Calculated properties

Compound & Symmetry & System & Functional & Remark & Result & measured \\
\hline
Co$_2$Cu$_2$Ru & I4/mmm & - & PBE & - & magnetic moment 0.7 Bohr magnetons per atom & - \\
Ti$_8$C$_5$ & R-3m & +1% equibiaxial strain in (11-20) & GFN1-xTB (tight binding) & - & E$_{strained}$ − E$_{unstrained}$ 2.893 meV atom⁻¹; average in-plane normal stress (+ tensile, − compressive) 3.550 GPa & - \\
AlGaAu & F-43m & - & PBEsol & - & density of states within about 0.2 eV of the Fermi energy 0.293 states/eV per atom; Fermi velocity averaged over the Fermi surface 11.42 10⁵ m/s; arithmetic mean of the Voigt and Reuss shear moduli 28.95 GPa; Hill Young's modulus E$_H$ 79.57 GPa; C11 129.0 GPa; C12 93.53 GPa & - \\
K4Sb3 & Cmcm & - & PBEsol & - & atomic volume 39 Å3/atom & - \\
CaBaF$_2$Cl$_2$ & P4mm & uniaxially strained by -0.8% along [001] & LDA & - & frequency of the lowest Γ-point optical mode (negative values denote imaginary frequencies) 103.9 cm^-1; average high-frequency dielectric constant 3.231; n$_∞$ (orientational average) 1.798; signed birefringence (n$_ε$ − n$_ω$) -0.019 & - \\
AlScO$_3$ & P6$_3$/mmc & - & MACE-MPA-0+D3(BJ) (machine-learned potential) & - & arithmetic mean of the Voigt and Reuss shear moduli 105.0 GPa; Hill Young's modulus E$_H$ 268.0 GPa; C11 325.8 GPa; C12 148.8 GPa; C13 141.5 GPa; C33 284.1 GPa & AlScO3 (perovskite, Pnma): shear modulus = 140 GPa (isotropic aggregate) \\
CsCl-type AuTi & - & - & LDA & - & density of states within about 0.2 eV of the Fermi energy 1.861 states/eV per atom; Fermi velocity averaged over the Fermi surface 2.489 10⁵ m/s; largest local magnetic moment (spin contribution) 0.000 μB & AuTi (Pmma): ordered moment = 0.15 μB (for Ti, at 2 K, by neutron diffraction, on a polycrystal) \\
Ta$_2$ZrHfO$_8$ & Pm & uniaxially strained by -4.5% along [100] & r²SCAN & - & atomic volume 11 Å3/atom & - \\
SrC$_2$-I & - & uniaxially strained by -1.5% along [110] & PET-OMAD-S (machine-learned potential) & - & E$_{strained}$ − E$_{unstrained}$ 1.194 meV atom⁻¹; uniaxial stress (tension positive) -1.445 GPa & - \\
Zn$_4$CdTe$_5$ & I-4m2 & - & PBEsol & - & mass density 5.769 g/cm3; average distance from each atom to its closest neighbor 2.650 Å; a 4.344 Å; c 30.87 Å; mean Te-site bond distance (CN = 4) 2.666 Å & - \\
ZrNb7 & P2/m & -1.5% biaxial strain in the (100) plane & SevenNet-0 (machine-learned potential) & - & atomic volume 19 Å3/atom & - \\
AlNaSi$_2$O$_6$ jadeite & - & - & PBEsol & - & atomic volume 10 Å3/atom & volume = 10.04 Å³/atom (194 K, diffraction) \\
Al$_2$GaMn$_2$Ge & P4mm & -1.6% equibiaxial strain in (001) & PBE & - & atomic volume 15 Å3/atom & - \\
SnCoO$_3$ & R-3 & - & PET-OMat-S (machine-learned potential) & not the ground state & atomic volume 12 Å3/atom & - \\
Pt$_6$MoNb & P-6m2 & uniaxially strained by +2% along [0001] & optB88-vdW & - & density of states within about 0.2 eV of the Fermi energy 0.570 states/eV per atom; E$_{strained}$ − E$_{unstrained}$ 5.785 meV atom⁻¹; uniaxial stress (tension positive) 5.858 GPa & - \\
CaTi4P6O24 & R-3 & - & TPSS & - & calculated lowest direct bandgap 3.068 eV & - \\